{"compound": "Al2GaInO6", "space_group": "C2/c, #15", "method": "r²SCAN", "calculated least direct gap [eV]": 2.48}
{"compound": "ordered inverse spinel zinc orthostannate", "space_group": "P4_122, #91", "method": "HSE", "calculated least direct gap [eV]": 3.24, "calculated band gap with spin-orbit coupling [eV]": 3.24}
{"compound": "NaCuHfSe3", "space_group": "Pnma", "measured": "NaCuHfSe3 (P21/m): band gap 1.3 eV (powder, diffuse reflectance)", "method": "HSE", "calculated least direct gap [eV]": 1.13}
{"compound": "Nb2O2F3", "space_group": "C2/c", "method": "r²SCAN", "calculated least direct gap [eV]": 0.67}
{"compound": "delafossite AgO2Sc", "measured": "optical gap 3.8 eV (powder, diffuse reflectance)", "method": "HSE", "calculated least direct gap [eV]": 4.16, "calculated band gap with spin-orbit coupling [eV]": 3.50}
{"compound": "LaN3O3SrTa2", "space_group": "Pc, #7", "method": "HSE", "calculated least direct gap [eV]": 2.10, "calculated band gap with spin-orbit coupling [eV]": 2.04}
{"compound": "AgAlSeS", "space_group": "Cc", "method": "HSE", "calculated least direct gap [eV]": 2.70, "calculated band gap with spin-orbit coupling [eV]": 2.68}
{"compound": "Bi4O18PbSi5", "space_group": "Pm, #6", "method": "r²SCANh", "calculated least direct gap [eV]": 3.30, "calculated band gap with spin-orbit coupling [eV]": 3.20, "density [g/cm³]": 6.04, "energy above competing phases [meV/atom]": 52}
{"compound": "Pb2Se4Si", "space_group": "P2_1/c, #14", "method": "HSE", "calculated least direct gap [eV]": 2.21, "calculated band gap with spin-orbit coupling [eV]": 1.94}
{"compound": "O6SnTi2", "space_group": "P-31m, #162", "method": "HSE", "calculated least direct gap [eV]": 3.96}
{"compound": "In4O9Sb2", "space_group": "Pbam, #55", "method": "HSE", "calculated least direct gap [eV]": 3.45}
{"compound": "AgAlTe4Zn2", "space_group": "I-42m, #121", "method": "HSE", "calculated least direct gap [eV]": 2.08, "calculated band gap with spin-orbit coupling [eV]": 1.83}